2H-WSe₂
functional: GFN1-xTB (tight binding)
theoretical widest gap near the Fermi level: 1.353 eV
theoretical gap between filled and empty levels: 1.353 eV
expt.: band gap 1.2 eV (indirect)

Cd₂TeSe (No. 115)
functional: PBE+D3(BJ)
theoretical band gap: 0.48 eV

Mg4CdZnO6 (P2/m), neutral Mg vacancy (site 2 of 2), 24-atom cell
functional: GGA-PBEsol
theoretical widest gap near the Fermi level: 2.303 eV
theoretical gap between filled and empty levels: 0.000 eV

Ge₃Sn₂SiN₈ (No. 166), Bi-for-Sn substitution, site fraction 1/4
functional: vdW-DF-cx
theoretical gap between filled and empty levels: 0.000 eV

alpha-GeTe, In-for-Ge substitution, -1.5% (0001) epitaxial strain, dopant fraction 1/16
functional: DFT-LDA
theoretical gap between filled and empty levels: 0.000 eV

VHfS₄ (No. 10), 2D form, 2L
functional: PBE+D3(BJ)
density of states within about 0.2 eV of the Fermi level: 0.450 states/eV per atom
spin polarisation near the Fermi level: 91.79 %
largest spin moment on one atom: 1.021 μB

YAg2 (I4/mmm)
functional: DFT-LDA
lattice constant a: 3.629 Å
lattice constant c: 9.009 Å
expt.: a = 3.701, c = 9.201 Å (MoSi2 type)

ZrTe₂ (No. 164), 2D form, 3L
functional: WC
work function: 4.96 eV

Li₄Ge₄Ta₃NbO₂₀ (No. 6)
functional: SevenNet-l3i5 (machine-learned potential)
formation energy: -2.29 eV per atom

NbOSe (No. 186)
functional: r²SCAN
density of states within about 0.2 eV of the Fermi level: 1.211 states/eV per atom

PtSSe, As-for-S substitution in a sheet, x_As = 12.5%
functional: optB88-vdW
density of states within about 0.4 eV of the Fermi level: 0.321 states/eV per atom

Ca2NH (P-3m1), (10-10) surface, 15.0 Å film
functional: vdW-DF-C09
surface energy: 1.15 J/m²

BeZn₃O₄ (No. 121), neutral O monovacancy, supercell of 32 atoms
functional: GGA-PBEsol
largest shift of a host atom: 0.358 Å

Sn₂Si₄C₅Ge (No. 8), neutral native C interstitial, supercell of 36 atoms
functional: GGA-PBEsol
density of states within about 0.4 eV of the Fermi level: 0.110 states/eV per atom

W2S3Se (P-6m2), neutral W vacancy (site 3 of 3), 36-atom cell
functional: r2SCAN+rVV10
remark: doubtful: the moment doesn't fit the electron count, so bands are partly filled on this k-mesh
net spin moment of the cell: 0.724 μB
largest spin moment on one atom: 0.094 μB

ZrTi₄N₅ (No. 12)
functional: r²SCAN
density of states within about 0.4 eV of the Fermi level: 0.409 states/eV per atom

Si2GeO6 (C222)
functional: GGA-PBEsol
remark: doubtful: the cell and its end members may not have kept one structure
energy of mixing from SiO2 and GeO2 in the P6222 structure: 3.099 meV/atom

delta′-Ti₂N, neutral N monovacancy, 30-atom supercell, Ti-rich conditions
functional: SevenNet-0 (machine-learned potential)
formation energy: 0.30 eV

NiFe (No. 5), (100) face, 6.0-Å-thick slab
functional: r²SCAN
remark: doubtful: it includes the strain energy of another functional's geometry
surface energy: 2.17 J/m²

zabuyelite (Li₂CO₃) (No. 15)
functional: GGA-PBEsol
theoretical smallest direct gap: 5.134 eV
expt.: optical gap 7.5 eV (roughly, between 7.1 and 7.6 eV by the onset's assumed shape, at 295 K, by reflection electron energy loss spectroscopy)

face-centered cubic Li
functional: DFT-LDA
density of states within about 0.4 eV of the Fermi level: 0.499 states/eV per atom
Drude plasma energy (mean over directions): 6.773 eV
resistivity times mean free path, ρλ (mean over directions): 8.972 10⁻¹⁶ Ω m²
expt.: Li (Im-3m): plasma energy 6.4 eV (by fitting optical data)

Cu (Fm-3m), (111) surface, 8.2 Å film
functional: GGA-PBEsol
surface energy: 1.65 J/m²
expt.: Cu (Fm-3m): mean surface energy 1.7 J/m² (approximate, solid-vapour)

W3MoSi8 (Cmmm), (010) surface, 3.9 Å film
functional: GGA-PBE
mean distance to the nearest neighbour: 2.515 Å
distance between the film's outermost nuclei: 2.492 Å
shortest distance between two atoms: 2.462 Å

GaSe, 2D form
functional: PBE+D3(BJ)
ionization potential: 5.82 eV

In2SbAs (P-4m2)
functional: revPBE
highest zone-centre vibration of the computed cell: 178.3 cm⁻¹
energy of mixing from InSb and InAs in the F-43m structure: 21.29 meV/atom

CdSnS2 (R3m)
functional: r2SCAN+D3(BJ)
remark: doubtful
mean electron effective mass: 0.46 electron masses

MoWO6 (P4mm), P substituting for O (next to 1 W), under +1.5% of biaxial strain in the (001) plane, 8.33% P
functional: r²SCAN
remark: doubtful: the moment doesn't fit the electron count, so bands are partly filled on this k-mesh
net spin moment of the cell: 1.72 μB
largest spin moment on one atom: 0.729 μB

MgO (No. 225), (001) face, 12.6-Å-thick slab
functional: DFT-LDA
electron affinity: 1.26 eV
expt.: MgO (Fm-3m): electron affinity 1 eV

SnSiO₄ (No. 65)
functional: GGA-PBEsol
theoretical band gap: 2.14 eV

Co₂HfSi₂ (No. 139), (100) face, 5.5-Å-thick slab
functional: SevenNet-l3i5 (machine-learned potential)
surface energy: 2.19 J/m²

Ge2SiN4 (Cc), neutral Si vacancy, 28-atom cell
functional: GGA-PBEsol
net spin moment of the cell: 4 μB
largest spin moment on one atom: 0.481 μB

BiSbSTe2 (R3m), P substituting for S, 1 in 7
functional: DFT-LDA
theoretical gap between filled and empty levels: 0.000 eV